Computed values

InS (Pbca) / HSE06 / theoretical direct gap E_g^dir: 2.65 eV; vs measured: InS (orthorhombic, Pnnm): smallest direct gap = 2.58 eV (single crystal, 10 K, optical absorption)
K2Na2BeP2 (C2/m) / HSE06 / theoretical direct gap E_g^dir: 2.01 eV
InAgS₂ (R3̄m, no. 166) / HSE06 / theoretical direct gap E_g^dir: 2.13 eV / theoretical E_g (with SOC): 1.98 eV; vs measured: InAgS2 (tetragonal chalcopyrite-type): band gap = 1.87 eV; InAgS2 (I-42d): band gap = 1.87 eV (300 K)
In₃Li₂Si₂Sb (Imm2, no. 44) / HSE06 / theoretical direct gap E_g^dir: 0.87 eV
Al₂Ba₃Sb₄ (C2/c, no. 15) / HSE06 / theoretical direct gap E_g^dir: 1.26 eV / mass per unit volume: 4.85 g/cm3 / formation energy ΔE_cp relative to the most competing phases: 5 meV atom⁻¹
TaNdO₄ (P2/c, no. 13) / HSE06 (remark: 4f levels left out) / theoretical direct gap E_g^dir: 5.97 eV / theoretical E_g (with SOC): 5.54 eV
BiRbO₂ (C2/c, no. 15) / HSE06 / theoretical direct gap E_g^dir: 2.96 eV
AlNa₂GeO₃N (Pmn2₁, no. 31) / HSE06 / theoretical direct gap E_g^dir: 2.81 eV / mass per unit volume: 3.38 g/cm3 / formation energy ΔE_cp relative to the most competing phases: 214 meV atom⁻¹